Computed values

With DFT (LDA), we obtain for Cd₃MgZn₄Zr₄ (I4mm) a computed band gap of 0.00 eV.
With DFT-PBEsol, we obtain for GePt₂SnTi₂ (R3m) an average volume per atom of 18.4 A^3/atom.
Measurements on unstrained GaN (P63mc) find a volume of 11.52 Å³/atom (diffraction). With DFT-PBEsol, we obtain for GaN (-2% biaxial strain in the (10-10) plane) an average volume per atom of 11.1 A^3/atom.
Calculations on As₃PTe₆ (Pm) with BEEF-vdW (remark: without LO-TO splitting) yield a highest optical phonon frequency at Γ of 275 cm-1.
Calculations on Al₂InSe₃ (C2/m) with DFT (LDA) (remark: doubtful: it includes the strain energy of another functional's geometry) yield a formation energy from the elements of -0.59 eV per atom.
In the lab, K (Im-3m) shows a band gap of 0 eV (bcc, a metal, no gap). Calculations on bcc K with DFT (LDA) yield a computed band gap of 0.00 eV.
Measurements on LuO4V (I41/amd) find a band gap of 3.79 eV (normal-incidence reflectance maximum). Calculations on zircon-type LuO₄V with DFT-HSE06 yield a computed min. direct gap of 4.482 eV.
With DFT (LDA), we obtain for Ga2Se3 (R-3c) a DOS near EF (about ±0.2 eV) of 0.072 states/eV per atom.
Calculations on Au₂GeMgSr (Imm2) with DFT-PBEsol (remark: without LO-TO splitting) yield a highest optical phonon frequency at Γ of 247 cm-1.
Calculations on Cl₃Cs (R3̄m) with DFT-PBEsol yield a directional harmonic mean hole mass ⟨1/mh*⟩⁻¹ of 3.935 m_e, a G_VRH of 5.73 GPa, a modulus of elasticity (Hill average) of 14.84 GPa, a stiffness matrix element C11 of 22.12 GPa and a stiffness matrix element C12 of 9.05 GPa.
Calculations on Nb₃V₂ (Fmmm) with DFT-HSE06 (remark: doubtful: it relaxed to a cell whose proportions differ from the given one's by over 8%) yield an average volume per atom of 16.0 A^3/atom.
Calculations on Ca₂LaP₂ (R3̄m) with TM yield a DOS near EF (about ±0.2 eV) of 0.331 states/eV per atom.
Calculations on CaAl2O4 (P21/m) (+1.2% uniaxial strain along [100]) with DFT-PBEsol yield a static εr of 10.7.
Experiment gives O4ScV (I41/amd) at ambient pressure a volume of 11.72 Å³/atom (diffraction). Calculations on O₄ScV (P2/c) (at 6 GPa) with DFT-r2SCAN yield an average volume per atom of 9.8 A^3/atom.
Calculations on Ag₂GaLuS₄ (I4̄) with DFT-HSE06 yield a computed min. direct gap of 2.849 eV.
Calculations on Zn5SeTe4 (I-4m2) with Stillinger-Weber (force field) yield a G_VRH of 23.70 GPa, a modulus of elasticity (Hill average) of 62.75 GPa, a stiffness matrix element C11 of 92.94 GPa, a stiffness matrix element C12 of 39.13 GPa, a stiffness matrix element C13 of 46.70 GPa and a stiffness matrix element C33 of 83.15 GPa.
With rev-vdW-DF2, we obtain for AuClCs₃I₂Na (Pm) (remark: doubtful: it includes the strain energy of another functional's geometry) a formation energy from the elements of -1.39 eV per atom.
With DFT-r2SCAN, we obtain for Sb₂Ta (P4/nmm) a volumetric mass density of 10.29 g/cm^3, a mean NN distance of 2.914 angstrom, an a-axis length of 4.133 angstrom, a lattice constant c of 8.020 angstrom and a mean Ta-site bond distance (CN = 9) of 2.990 angstrom.
With DFT-PBEsol, we obtain for IO₆PtRb (P312) (-0.8% biaxial strain in the (11-20) plane) a computed min. direct gap of 2.109 eV.
With GFN1-xTB (tight binding), we obtain for Zr3S2Se4 (R3) (at 1 GPa) (remark: doubtful: it relaxed to a cell whose proportions differ from the given one's by over 8%) a computed min. direct gap of 0.114 eV.
Calculations on AsAu₂Cs₄Sb (Amm2) with PBEsol+D3(BJ) yield a directional harmonic mean hole mass ⟨1/mh*⟩⁻¹ of 0.804 m_e.
Calculations on Ir₇Ta (Fm3̄m) with BEEF-vdW yield a formation energy from the elements of -0.29 eV per atom.
Calculations on CdLa₄MgPt₄ (C2/m) with DFT-r2SCAN yield a formation energy from the elements of -1.00 eV per atom.
With DFT (LDA), we obtain for AlAs₃BiGa₃ (R3m) a DOS near EF (about ±0.2 eV) of 0.065 states/eV per atom.
Calculations on P-AlCTi₃ (+2.25% uniaxial strain along [110]) with DFT-PBEsol (remark: without LO-TO splitting) yield a highest optical phonon frequency at Γ of 715 cm-1.
With DFT-PBEsol, we obtain for Sr₃Zn (P4/mmm) a phonon-limited basal-plane resistivity at 300 K of 29.70 uOhm cm, a phonon-limited resistivity along the c axis at 300 K of 23.70 uOhm cm, an electron-phonon coupling constant λ of 0.237 and an electron mean free path at 300 K of 10.04 nm.
With DFT-PBEsol, we obtain for In7PAs4Sb2 (R3m) (remark: without LO-TO splitting) a highest optical phonon frequency at Γ of 296 cm-1.
With HISS, we obtain for Ca₂GaSi (Amm2) a computed band gap of 0.00 eV.
As measured, unstrained Ba2O6WZn (Fm-3m) has a highest zone-centre phonon of 822 cm⁻¹ (powder, Raman). With DFT-r2SCAN, we obtain for cubic double perovskite Ba₂O₆WZn (+3.6% biaxial strain in the (110) plane, other dimensions held) (remark: without LO-TO splitting) a highest optical phonon frequency at Γ of 760 cm-1.
Calculations on BiFe₂O₈Sb (Immm) (+2.4% uniaxial strain along [100], other dimensions held) with PBEsol+DMFT yield a highest long-lived on-site d-electron moment in the paramagnetic (PM) phase of 4.712 μB and a largest instantaneous d-shell moment m_inst of 4.740 μB.
Calculations on B₂Ta₃ (P4/mbm) with WC yield a DOS near EF (about ±0.2 eV) of 0.265 states/eV per atom.
With optPBE-vdW, we obtain for InSb-IV (Cmcm) a lowest zone-center optical phonon frequency (negative if imaginary) of 18.36 cm-1.